With r2SCAN, we obtain for Heusler Co2MnSi (space group Fm-3m) ((001) plane strained biaxially by -1.2%) a computed energy gap of 0.00 eV. When unstrained Co2MnSi (full-Heusler, Fm-3m) is measured, the band gap is 0 eV (metallic, no gap).
With evGW0@r2SCAN, we obtain for MoClI3 (space group P63mc) a computed energy gap of 2.76 eV.
With SCAN, we obtain for S3Zr2 (space group C2/m) a computed energy gap of 0.00 eV.
With r2SCAN, we obtain for Al5In2P5Sb2 (space group R3m) (under uniaxial strain of +3% in the [11-20] direction) a computed energy gap of 0.29 eV.
With LDA, we obtain for IrMoO5 (space group Amm2) (at 8 GPa) a computed energy gap of 0.00 eV.
Calculations on CoGa2O6 (space group Pnnm) (lattice parameters set to IrGa2O6 values) with r2SCAN yield a computed energy gap of 0.00 eV.
Calculations on Fe6Ni2PdPt (space group P4mm) with r2SCAN yield a computed energy gap of 0.00 eV.
With HSE06, we obtain for FeB4 (space group Pnnm) (+3% uniaxial strain along [010]) a computed energy gap of 0.00 eV. Measurements on unstrained FeB4 (Pnnm) find a band gap of 0 eV (a metal, no gap).
With TM, we obtain for L21 AlCo2Nb a computed energy gap of 0.00 eV.
With HSE06, we obtain for CoPtZrSi2 (space group F222) a computed energy gap of 0.00 eV.
Calculations on a 2D sheet of S2Sb2Se with HSE06@PBE yield a computed energy gap of 1.57 eV.
With mBJ, we obtain for KO (space group Cmce) (under uniaxial strain of -0.75% in the [100] direction) a computed energy gap of 5.77 eV.
With DD-RSH-CAM, we obtain for Ca2Al3GaSe8 (space group Pm) a computed energy gap of 3.99 eV.
With PBEsol, we obtain for Pt2ScZn (space group P4/mmm) a computed energy gap of 0.00 eV.
With HSE06+D3(BJ), we obtain for NbSe6Te2W3 (space group P-6m2) (under uniaxial strain of -1.6% in the [1-100] direction) a computed energy gap of 0.00 eV.
Calculations on As3Mg2Ni10P (space group C2) (+3% biaxial strain in (010), no Poisson relaxation) with HSE06 yield a computed energy gap of 0.00 eV.
With LDA+U, we obtain for CuO2Sn (space group C2/m) a computed energy gap of 0.00 eV.
Calculations on ZrMoSe2Te2 (space group P-3m1) (on the lattice of HfZrSe2Te2) with OFR2 yield a computed energy gap of 0.00 eV.
Calculations on C17H13F3O5S (space group P-1) (at 2 gigapascals) with PBEsol+D3(BJ) yield a computed energy gap of 1.42 eV.
With HSE03, we obtain for PdSiS (space group Pca21) a computed energy gap of 0.72 eV.
Calculations on BiCsInK (space group R3m) (at 1.5 gigapascals) with HSE12s yield a computed energy gap of 0.68 eV.
Calculations on Sb2Te3 (space group R-3m) (+1.5% biaxial strain in (10-10), no Poisson relaxation) with rev-vdW-DF2 yield a computed energy gap of 0.00 eV. As measured, unstrained Sb2Te3 (tetradymite, R-3m) has a band gap of 0.3 eV (298 K).
Calculations on InZrCu4 (space group F-43m) with HSE06 yield a computed energy gap of 0.00 eV.
With HSE06, we obtain for AlSiSb (space group P3m1) (+1.5% biaxial strain in the (11-20) plane) a computed energy gap of 0.47 eV.
Calculations on I4Li2Mg (space group Cmmm) with PBEsol+D3(BJ) yield a computed energy gap of 3.44 eV.
Calculations on AlPd7 (space group I4/mmm) with HSE06 yield a computed energy gap of 0.00 eV.
Calculations on CdTe2Zn (space group Pmn2_1) with TASK yield a computed energy gap of 2.10 eV.
Calculations on Cd3Zn4SSe6 (space group Cm) with GLLB-SC yield a computed energy gap of 1.75 eV.
With HSE06, we obtain for Mg5S4SnTe2 (space group P3m1) (lattice parameters set to Mg5ZnS4Te2 values) a computed energy gap of 1.74 eV.
Calculations on CoCu3Sc4 (space group P4/mmm) ((001) plane strained biaxially by -1.2%) with LDA yield a computed energy gap of 0.00 eV.
Calculations on LaMnPtGe2 (space group I-4m2) (-2% biaxial strain in the (001) plane) with HSE06 yield a computed energy gap of 0.00 eV.
Calculations on Hf6PtAl2 (space group P-62m) (+1.6% uniaxial strain along [1-100]) with WC yield a computed energy gap of 0.00 eV.